[DFT (r2SCAN)] Nd₆Pd₁₃Zn₄ (Im-3m, No. 229): Nd 5d PDOS per atom integrated over occupied states = 2.1, mean energy of the filled neodymium 5d states measured from the Fermi level = -2.61 eV, Pd 4d PDOS per atom integrated over occupied states = 9.4, mean energy of the filled palladium 4d states measured from the Fermi level = -3.12 eV, Zn 3d PDOS per atom integrated over occupied states = 10, mean energy of the filled zinc 3d states measured from the Fermi level = -7.28 eV
[DFT (r2SCAN)] NbFeNi₁₄ (P4/mmm, No. 123): plasma frequency ωp = 3.19 eV, rms Fermi velocity ⟨v_F²⟩^(1/2) = 1.91 ×10⁵ m/s, ρ0 × λ = 13.0 ×10⁻¹⁶ Ω m², lowest plasma frequency ωp = 2.55 eV, largest intraband plasma frequency = 3.47 eV, resistivity scaling figure of merit ρλ for the best axis = 11.9 ×10⁻¹⁶ Ω m²
[DFT (r2SCAN)] Cu₆AgGa (P-6m2, No. 187): shortest Cu–Cu bond length = 2.51 angstrom, minimum copper–silver bond distance d_min = 2.61 angstrom, minimum copper–gallium bond distance d_min = 2.61 angstrom
[DFT (r2SCAN)] SrPd₃Tl₂ (P6/mmm, No. 191): principal EFG component Vzz at the Sr site = 1.74 ×10²¹ V/m², η of the EFG at Sr = 0.00, absolute value of eQV_zz/h at the strontium nucleus = 12.9 MHz, Sr NQR frequency ν_NQR (highest line) = 2.14 MHz, principal EFG component Vzz at the Pd site = -4.52 ×10²¹ V/m², η of the EFG at Pd = 0.29
[r2SCAN+rVV10] C₁₆H₁₀Br₁₂ (P-1, No. 2): volume = 16.6 Å^3/atom [lab value: volume = 17.33 Å³/atom (298 K, diffraction)]
[DFT (r2SCAN)] Y₃Rh₂PtZn₃ (P-62m, No. 189): imaginary part of the interband dielectric function at 0.5 eV = 66, imaginary part of the interband dielectric function at 0.75 eV = 51, imaginary part of the interband dielectric function at 1 eV = 38, imaginary part of the interband dielectric function at 1.25 eV = 45, imaginary part of the interband dielectric function at 1.5 eV = 24, imaginary part of the interband dielectric function at 2 eV = 18
[DFT (r2SCAN)] Gd₂Re₂Si₂B (C2/m, No. 12): plasma frequency ωp = 3.15 eV, rms Fermi velocity ⟨v_F²⟩^(1/2) = 3.67 ×10⁵ m/s, ρ0 × λ = 19.8 ×10⁻¹⁶ Ω m², lowest plasma frequency ωp = 2.56 eV, largest intraband plasma frequency = 3.88 eV, resistivity scaling figure of merit ρλ for the best axis = 13.1 ×10⁻¹⁶ Ω m²
[DFT (r2SCAN)] BaIn (Pmma, No. 51): volume = 37.1 Å^3/atom
[DFT (r2SCAN)] La₃Au₂In₄ (C2/m, No. 12): mean atoms-in-molecules (AIM) basin volume for La = 24.0 Å^3, mean atoms-in-molecules (AIM) basin volume for Au = 30.7 Å^3, mean atoms-in-molecules (AIM) basin volume for In = 27.1 Å^3
[hybrid DFT (HSE06)] Ag₂Ge₃Br₈ (C2/m, No. 12): theoretical energy gap = 2.77 eV
[DFT (r2SCAN)] NaTl₂Rh₃F₁₂ (R-3m, No. 166): electron DOS mass mde = 9.2 m_e, conduction-band effective DOS at 300 K = 7e+20 cm^-3, spacing of the two lowest CBs = 0.00 eV, hole mass = 8.3 m_e, DOS effective mass m*_DOS (holes) = 15 m_e, 300 K effective density of valence-band states NV = 1.4e+21 cm^-3
[DFT (r2SCAN)] Sr₅Cr₂N₆ (C2/c, No. 15): elastic constant C44 = 47.1 GPa, elastic constant C55 = 45.2 GPa, elastic constant C66 = 40.2 GPa, elastic constant C15 = -2.9 GPa, elastic constant C25 = -4.5 GPa, elastic constant C35 = -15.5 GPa
[DFT (r2SCAN)] LaAgZn₃ (Cmcm, No. 63): DOS at the Fermi level = 0.76 per eV per atom
[r2SCAN+U] MgFeIrO₆ (P-31c, No. 163): net magnetic moment μ = 0.34 Bohr magnetons per atom
[r2SCAN+rVV10] CaCd(OH)₂Cl₂ (P3m1, No. 156): theoretical smallest direct gap = 4.00 eV
[DFT (r2SCAN)] ordered CuSe₀.₅S₁.₅ (Pm, No. 6): Cu 3d PDOS per atom integrated over occupied states = 9.6, mean energy of the filled copper 3d states measured from the Fermi level = -2.77 eV, Se 4p PDOS per atom integrated over occupied states = 4.3, mean energy of the filled selenium 4p states measured from the Fermi level = -4.15 eV, S 3p PDOS per atom integrated over occupied states = 4.5, mean energy of the filled sulfur 3p states measured from the Fermi level = -4.40 eV
[r2SCAN+rVV10] C13H14O2 (P21): minimum carbon–hydrogen bond distance d_min = 1.08 angstrom, minimum carbon–oxygen bond distance d_min = 1.22 angstrom, shortest C–C bond length = 1.37 angstrom
[DFT (r2SCAN)] AgBS₂ (R3c, No. 161): mean atoms-in-molecules (AIM) basin volume for Ag = 24.7 Å^3, mean atoms-in-molecules (AIM) basin volume for B = 4.2 Å^3, mean atoms-in-molecules (AIM) basin volume for S = 28.0 Å^3
[DFT (r2SCAN)] Rb4MgH6 (P4/mnc): energy separation between the two highest valence bands = 0.00 eV
[r2SCAN+rVV10] MnAlTe4 (P2/m): principal EFG component Vzz at the Mn site = 0.64 ×10²¹ V/m², η of the EFG at Mn = 0.17, absolute value of eQV_zz/h at the manganese nucleus = 5.09 MHz, Mn NQR frequency ν_NQR (highest line) = 1.52 MHz, principal EFG component Vzz at the Al site = -0.37 ×10²¹ V/m², η of the EFG at Al = 0.42
[DFT (r2SCAN)] ordered Ba₂.₅Sr₀.₅Ga₂ (C2/m, No. 12): modulus of rigidity = 8.0 GPa, elastic modulus = 19.0 GPa, lateral contraction ratio ν = 0.19, density = 4.05 g/cc, inverse volume compressibility = 6.8 GPa, A^U = 5.0
[DFT (r2SCAN)] TaMoRh₆ (P4/mmm, No. 123): imaginary part of the interband dielectric function at 3 eV = 31, imaginary part of the interband dielectric function at 5 eV = 9.0
[DFT (r2SCAN)] L11 PtAg (R-3m): imaginary part of the interband dielectric function at 3 eV = 11, imaginary part of the interband dielectric function at 5 eV = 5.2
[r2SCAN+rVV10] KSrP (Pnma): absolute value of eQV_zz/h at the strontium nucleus = 26.4 MHz, Sr NQR frequency ν_NQR (highest line) = 4.32 MHz, principal EFG component Vzz at the P site = 0.82 ×10²¹ V/m², η of the EFG at P = 0.33